Simulation summary

elemental silver | DFT (PBEsol) | atomic volume: 16.6 Å3/atom; vs expt.: volume = 17.06 Å³/atom (diffraction)
TaWMo₂Se₈ (Pmm2), biaxial ε∥ = -2.4%, (010) plane | PBE+D3(BJ) | cell length a: 3.238 angstrom | b: 12.76 angstrom | lattice parameter c: 5.615 angstrom | crystallographic density Dx: 8.509 g cm⁻³ | average distance from each atom to its closest neighbor: 2.528 angstrom | minimum first-shell distance around W: 2.524 angstrom
defect chalcopyrite mercury indium selenide | PET-MAD-S 1.6 (machine-learned potential) | atomic volume: 29.4 Å3/atom; vs expt.: volume = 28.00 Å³/atom (diffraction)
GeSc₂SeTe₃ (Imm2) | PET-OMAD-S (machine-learned potential) | atomic volume: 26.9 Å3/atom